Calculated properties

In2GaYN4 [No. 6], at p = 1.5 GPa
functional: r²SCAN
largest Y–ligand distance in the first coordination shell: 2.300 Å
volume change: -1.055 %

RuRhNiAl [No. 216]
functional: GGA-PBE
DOS within ~0.2 eV of EF: 0.998 states/eV per atom
mean magnitude of the group velocity on the Fermi surface: 2.449 10⁵ m/s
spin polarization P close to the Fermi level: 16.79 %
maximum spin magnetic moment on a single atom: 0.766 μB

wurtzite ZnS [P63mc], started as wurtzite
functional: Stillinger-Weber (force field)
V/N: 19.7 Å3/atom
measured: volume 19.81 Å³/atom (diffraction)

GaSe, nanosheet, +0.75% in-plane biaxial strain
functional: r²SCAN
strain energy Es: 0.899 meV/atom
mean in-plane 2D stress (positive = tensile): 0.743 N/m

Rb2CdFeF6 [No. 123]
functional: r²SCAN
net spin moment: 0.00 μB/atom

α-quartz GeO2
functional: GGA-PBE
remark: doubtful: it includes the strain energy of another functional's geometry
E_f: -1.55 eV atom⁻¹
measured: formation enthalpy -550 kJ/mol (298 K, thermochemical tables)

ZrVP2Cl2, nanosheet
functional: revPBE
net spin moment: 0.16 μB/atom

ordered Nb0.5Ta0.5VSi2 [No. 47]
functional: WC
V/N: 14.2 Å3/atom